{"formula": "Al4As3P", "sg": "P-43m, #215", "xc": "GFN1-xTB (tight binding)", "volume [Å³ per atom]": 21.5}
{"formula": "CoPd3Cu2Sn6", "sg": "P-3m1, #164", "case": "-3% uniaxial deformation along [0001]", "xc": "r²SCAN", "volume [Å³ per atom]": 18.8}
{"formula": "In2FeF4", "sg": "I4/mmm", "xc": "r²SCAN", "volume [Å³ per atom]": 16.7}
{"formula": "KSn2SbF2", "sg": "P-6m2, #187", "case": "at 2 gigapascals", "xc": "GGA-PBEsol", "volume [Å³ per atom]": 22.3}
{"formula": "Sn2Ge5Si", "sg": "P3m1", "xc": "GGA-PBE", "volume [Å³ per atom]": 27.0}
{"formula": "CdHgSTe", "sg": "R3m, #160", "xc": "MACE-MPA-0 (machine-learned potential)", "volume [Å³ per atom]": 31.9}
{"formula": "MgGeN2", "sg": "P3m1, #156", "case": "-1.6% uniaxial deformation along [0001]", "xc": "PBE+D3", "volume [Å³ per atom]": 12.0}
{"formula": "Cu2ZnSnS4", "sg": "I-4", "case": "-2.25% uniaxial strain along [001]", "xc": "GGA-PBE", "volume [Å³ per atom]": 20.6, "lab value": "unstrained Cu2ZnSnS4 (I-4): volume = 20.02 Å³/atom (293 K, diffraction)"}
{"formula": "Na2PdC2", "sg": "P-3m1", "case": "-1.2% biaxial strain in the (0001) plane", "xc": "GGA-PBEsol", "volume [Å³ per atom]": 17.5}
{"formula": "A-type La2O3", "xc": "LDA+U", "volume [Å³ per atom]": 15.6, "lab value": "La2O3 (Ia-3): volume = 18.62 Å³/atom (diffraction)"}
{"formula": "BAlN2", "sg": "P3m1", "xc": "SevenNet-0 (machine-learned potential)", "volume [Å³ per atom]": 8.3}
{"formula": "GaAlPAs", "sg": "P3m1", "xc": "PET-OMat-S (machine-learned potential)", "volume [Å³ per atom]": 22.2}
{"formula": "bcc Ag", "xc": "LDA", "volume [Å³ per atom]": 16.2, "lab value": "Ag (Fm-3m): volume = 16.87 Å³/atom (diffraction)"}
{"formula": "Sr3Nb2TiO9", "sg": "P-3m1, #164", "case": "-0.75% uniaxial deformation along [0001]", "xc": "MACE-MPA-0 (machine-learned potential)", "volume [Å³ per atom]": 13.1}
{"formula": "Fe2PI", "sg": "P-6m2, #187", "xc": "PET-OMat-S (machine-learned potential)", "volume [Å³ per atom]": 17.1}
{"formula": "Mg2CrNi5B2", "sg": "P4/mbm, #127", "xc": "GGA-PBE", "volume [Å³ per atom]": 11.2}
{"formula": "Ti4W3IrSi8", "sg": "Pm, #6", "case": "at 12 gigapascals", "xc": "rSCAN", "remark": "doubtful: it relaxed to a cell whose proportions differ from the given one's by over 8%", "volume [Å³ per atom]": 13.5}
{"formula": "LaYSc2O6", "sg": "P4/mmm, #123", "xc": "SevenNet-0 (machine-learned potential)", "volume [Å³ per atom]": 13.3}
{"formula": "MgZn3O4", "sg": "I-42m", "case": "-0.75% biaxial strain in the (001) plane", "xc": "GGA-PBE", "volume [Å³ per atom]": 12.3}
{"formula": "Al6PAs5", "sg": "P3m1, #156", "xc": "PET-OMat-S (machine-learned potential)", "volume [Å³ per atom]": 23.1}
{"formula": "Nb2SSe2Te", "sg": "P3m1", "case": "P3m1 order with 27% unlike pairs", "xc": "r2SCAN+D3(BJ)", "volume [Å³ per atom]": 22.6}
{"formula": "delafossite CuAlO2", "sg": "R-3m, #166", "xc": "rigid-ion Morse (force field)", "volume [Å³ per atom]": 9.8, "lab value": "volume = 10.04 Å³/atom (diffraction)"}
{"formula": "Ti2SiGe3", "sg": "C2", "xc": "r²SCAN", "volume [Å³ per atom]": 15.4}
{"formula": "Ir3Co5", "sg": "Cmm2, #35", "xc": "GGA-PBEsol", "volume [Å³ per atom]": 11.9}
{"formula": "ScPb2NbO6", "sg": "Amm2, #38", "case": "-1% (001) biaxial strain", "xc": "GGA-PBEsol", "volume [Å³ per atom]": 13.5}
{"formula": "TiV2NbO8", "sg": "Pmmm", "xc": "GGA-PBE", "volume [Å³ per atom]": 10.7}
{"formula": "antifluorite K2O", "sg": "Fm-3m", "xc": "LDA", "volume [Å³ per atom]": 19.6, "lab value": "volume = 22.22 Å³/atom (diffraction)"}
{"formula": "FeB-type HfSi", "xc": "GGA-PBEsol", "volume [Å³ per atom]": 16.7, "lab value": "volume = 16.97 Å³/atom (diffraction)"}
{"formula": "ZnSnN2", "sg": "Ima2, #46", "xc": "LDA", "volume [Å³ per atom]": 16.4}
{"formula": "SrHg2SnO5", "sg": "P3m1, #156", "xc": "r2SCAN+D3(BJ)", "volume [Å³ per atom]": 13.7}
{"formula": "Li2CdPd", "sg": "Fm-3m, #225", "xc": "GGA-PBE", "volume [Å³ per atom]": 15.2}
{"formula": "Sr2Ni5Cd5", "sg": "P-6m2", "xc": "SevenNet-l3i5 (machine-learned potential)", "volume [Å³ per atom]": 20.0}